Simulation summary

Sc2TaZn6 intermetallic [P6/mmm, no. 191] by DFT (PBEsol) -> average volume per atom 16 Å³/atom
B2AsN [P-4m2, no. 115], +1.5% equibiaxial strain in (001) by DFT (r2SCAN) -> average volume per atom 10 Å³/atom
Ga2PAs [Pmc21] by GFN1-xTB (tight binding) -> average volume per atom 23 Å³/atom
Ba2MgCa intermetallic [Imm2, no. 44] by PET-OMAD-S (machine-learned potential) -> average volume per atom 41 Å³/atom
La2TeH4 [R-3m, no. 166] by DFT (r2SCAN) -> average volume per atom 17 Å³/atom
Y3NbRu4 [P4/mmm] by hybrid DFT (HSE06) -> average volume per atom 18 Å³/atom
ordered Cd0.75Hg0.25SbAs [R3m, no. 160], +4.5% equibiaxial strain in (0001) by r²SCAN+D3(BJ)+SOC -> average volume per atom 26 Å³/atom
LaHfNO2 [I212121, no. 24] by r²SCAN+D3(BJ) -> average volume per atom 14 Å³/atom
HfZrBi intermetallic [I4/mmm, no. 139] by TM -> average volume per atom 23 Å³/atom
SrMgAuAg intermetallic [R3m, no. 160] by MACE-MPA-0 (machine-learned potential) -> average volume per atom 26 Å³/atom
Mo3AlGa2Sb3 (molybdenum aluminum gallium antimonide) [Fmm2, no. 42] by DFT (PBEsol) -> average volume per atom 17 Å³/atom
Nb2MoRu4Ir intermetallic [P4/mmm, no. 123] by hybrid DFT (HSE06) -> average volume per atom 15 Å³/atom
CaMgGe (calcium magnesium germanide) [Pnma, no. 62] by DFT (r2SCAN) -> average volume per atom 23 Å³/atom
ordered AlAs0.5Sb0.5 [P-4m2, no. 115], uniaxial strain ∥ [110]: -1.5% by DFT (PBEsol) -> average volume per atom 26 Å³/atom
Hf2Pd2LiAg intermetallic [Amm2, no. 38] by DFT-LDA -> average volume per atom 16 Å³/atom
Ba2SrGa2O6 (barium strontium gallium oxide) [C2/m, no. 12] by DFT (PBEsol) -> average volume per atom 17 Å³/atom
AuLiCuPSe4 [I-4, no. 82] by r²SCAN+SOC -> average volume per atom 22 Å³/atom
PtSnSeS2 [C2/m], -0.75% biaxial strain in the (010) plane by r²SCAN+rVV10 -> average volume per atom 24 Å³/atom
ordered CsRb0.5K0.5S [P-4m2, no. 115] by SCAN+rVV10 -> average volume per atom 40 Å³/atom
Ag3SbO4 [P-43n] by DFT (r2SCAN) -> average volume per atom 15 Å³/atom
Ba4TeSI2 [P2/m, no. 10] by r²SCAN+SOC -> average volume per atom 41 Å³/atom
Rb2ZnSe2 (rubidium zinc selenide) [Ibam, no. 72] by AM05 -> average volume per atom 32 Å³/atom
MoSi2-type Au2Al, +2% equibiaxial strain in (110) by PET-OMAD-S (machine-learned potential) -> average volume per atom 16 Å³/atom
L21 ScCo2Sn by HISS (remark: doubtful) -> average volume per atom 16 Å³/atom [experiment: volume = 14.81 Å³/atom (diffraction)]